DFT results

1T-silicon ditelluride [P-3m1] (-1% axial strain in the [11-20] direction) was studied in optB88-vdW, where its volume equals 29.3 Å³/atom.
Within DFT-r2SCAN, ilmenite nickel titanium oxide (-0.5% axial strain in the [0001] direction) (remark: not the ground state) is found to have a volume of 10.0 Å³/atom. When unstrained NiTiO3 (R-3) is measured, the volume is 10.08 Å³/atom (diffraction).
NbCd2 [P6/mmm] was studied in r2SCAN+rVV10, where its volume equals 19.4 Å³/atom.
Within DFT-PBEsol, Hf6IrMn3Ni2 [Immm] is found to have a volume of 15.6 Å³/atom.
MgF2 [Pa-3] was studied in PET-OMat-S (machine-learned potential), where its volume equals 10.5 Å³/atom. Experiment gives MgF2 (P42/mnm) a volume of 10.88 Å³/atom (diffraction).
Within MACE-MPA-0+D3(BJ) (machine-learned potential), Ag2ThBr6 [P-31m] is found to have a volume of 30.1 Å³/atom.
B2CuTi2 [Cmmm] was studied in DFT-r2SCAN, where its volume equals 10.8 Å³/atom.
Within r2SCAN+D3(BJ), Sb2Se2Te [R3m] (-3% axial strain in the [0001] direction) is found to have a volume of 28.3 Å³/atom. As measured, unstrained Sb2Se2Te (R3m) has a volume of 28.79 Å³/atom (diffraction).
Within DFT-r2SCAN, V2Au [C2/m] (-0.8% uniaxial strain along [001]) is found to have a volume of 14.6 Å³/atom.
Within PET-OMAD-S (machine-learned potential), BBiCaS4 [C2/m] is found to have a volume of 22.4 Å³/atom.
Within SevenNet-0 (machine-learned potential), Si3CO8 [C2] is found to have a volume of 14.5 Å³/atom.
Within DFT-PBEsol, HfPt2 [Fmmm] is found to have a volume of 16.9 Å³/atom.